According to r²SCANh, ZrTe₃O₈ [Ia3̄] has a cell parameter a of 11.374 Å. Experiment gives ZrTe3O8 (Ia-3) a = 11.308 Å (293 K, diffraction).

According to DFT (PBE), AgInTe2 [I-42d] has a cell parameter a of 6.569 Å and a unit-cell edge length c of 12.997 Å. Measurements on it find a = 6.43, c = 12.59 Å (chalcopyrite).